Crystal, Space group, System, observed, Method, Remark, Result
CaBr2, Pnnm, on the lattice of CaCl2, -, DFT (PBEsol), -, mean electronic relative permittivity 3.655; long-wavelength refractive index (mean over directions) 1.912
ThHf2O6, C2/m, -, -, r²SCAN+D3(BJ), -, mean electronic relative permittivity 4.008; long-wavelength refractive index (mean over directions) 2.002
sodium hexafluoroantimonate(V), Fm-3m, uniaxially strained by +1.6% along [110], -, DFT (PBEsol), -, mean electronic relative permittivity 1.749; long-wavelength refractive index (mean over directions) 1.323; lowest optical phonon at the zone centre (negative if imaginary) -29.64 cm⁻¹
layered LCO, R-3m, -, -, DFT (PBE), doubtful, mean electronic relative permittivity 8.434; long-wavelength refractive index (mean over directions) 2.904
rhombohedral BTO, -, -, BaTiO3 (P4mm): electronic permittivity 5.4; BaTiO3 (perovskite): refractive index 2.4 (optical), DFT (PBE), -, mean electronic relative permittivity 5.513; long-wavelength refractive index (mean over directions) 2.348
rock-salt lithium iodide, -, -, "electronic permittivity 3.8 (tabulated), refractive index 1.906 (extrapolated to infinite wavelength)", DFT (PBE), -, mean electronic relative permittivity 4.123; long-wavelength refractive index (mean over directions) 2.031; birefringence (extraordinary less ordinary index) 0.000
Al3SbAs2, I-4m2, -, -, DFT (PBEsol), doubtful, mean electronic relative permittivity 10.64; long-wavelength refractive index (mean over directions) 3.262
ZrTiO4, I-4m2, -, -, DFT (PBEsol), -, mean electronic relative permittivity 5.622
perovskite potassium magnesium trifluoride, -, -, "electronic permittivity 1.85 (single crystal, infrared reflectivity at room temperature), refractive index 1.392 (at 589 nm)", DFT (PBE), -, mean electronic relative permittivity 2.071; long-wavelength refractive index (mean over directions) 1.439; birefringence (extraordinary less ordinary index) 0.000
CsBa2AsCl2, P-6m2, -, -, DFT (PBE), doubtful, mean electronic relative permittivity 4.715
MgCdZn2O4, Amm2, uniaxially strained by -0.75% along [010], -, DFT (PBE), doubtful, mean electronic relative permittivity 5.026; long-wavelength refractive index (mean over directions) 2.242
half-Heusler ZrNiGe, -, -, -, DFT (PBEsol), doubtful, mean electronic relative permittivity 20.54
rock-salt cesium iodide, -, -, "CsI (CsCl type, Pm-3m): electronic permittivity 3 (infrared reflectivity oscillator fit); CsI (Pm-3m): refractive index 1.74 (infrared)", PBE+D3(BJ), -, mean electronic relative permittivity 2.845; long-wavelength refractive index (mean over directions) 1.687; birefringence (extraordinary less ordinary index) 0.000
K2PtC2, P-3m1, [11-20]–[1-100] shear strain: +3.6%, -, DFT (PBE), doubtful, mean electronic relative permittivity 8.486; long-wavelength refractive index (mean over directions) 2.913
YScGaN3, P3m1, -, -, DFT (PBEsol), -, mean electronic relative permittivity 9.863
hexagonal zinc(II) selenide, -, -, ZnSe (F-43m): refractive index 2.41 (mid-infrared); ZnSe (phase not stated): electronic permittivity 5.9 (optical dielectric constant), DFT (PBE), doubtful, mean electronic relative permittivity 7.208; long-wavelength refractive index (mean over directions) 2.685
beta-magnesium arsenide, P-3m1, (10-10) plane strained biaxially by -2%, -, DFT (PBEsol), doubtful, mean electronic relative permittivity 11.14; long-wavelength refractive index (mean over directions) 3.338
4H-silicon carbide, -, at 15 GPa, "SiC (4-layer polytype, P63mc) at ambient pressure: electronic permittivity 6.78 (along c, fit to measured refractive indices)", DFT-LDA, -, mean electronic relative permittivity 6.990
WTeO6, R-3, +3% biaxial strain in the (0001) plane, -, DFT (PBE), -, mean electronic relative permittivity 5.963; long-wavelength refractive index (mean over directions) 2.442
zinc-blende boron phosphide, -, -, "electronic permittivity 8.2 (zinc-blende), refractive index 3.34 (at 458 nm, 298 K, Brewster angle)", PBE+D3, -, mean electronic relative permittivity 9.184; long-wavelength refractive index (mean over directions) 3.031; birefringence (extraordinary less ordinary index) 0.000
AlGaAs2, P-4m2, -1.6% biaxial strain in the (001) plane, -, DFT (PBEsol), doubtful, mean electronic relative permittivity 11.52; long-wavelength refractive index (mean over directions) 3.394
SnTiO3, Imma, -, -, DFT (PBE), doubtful, mean electronic relative permittivity 9.657; long-wavelength refractive index (mean over directions) 3.107
antimony sulfide, C2/m, "under biaxial strain of +3% in the (001) plane, other dimensions fixed", "unstrained Sb2S3 (Pnma): refractive index 3.308 (at 1550 nm, crystalline state, ellipsometry); unstrained Sb2S3 (orthorhombic, Pnma): electronic permittivity 7.2 (in the basal plane)", r²SCAN+D3(BJ), doubtful, mean electronic relative permittivity 8.745; long-wavelength refractive index (mean over directions) 2.957
BeS2, Cccm, (001) plane strained biaxially by +3%, -, DFT (PBEsol), doubtful, mean electronic relative permittivity 7.434; long-wavelength refractive index (mean over directions) 2.727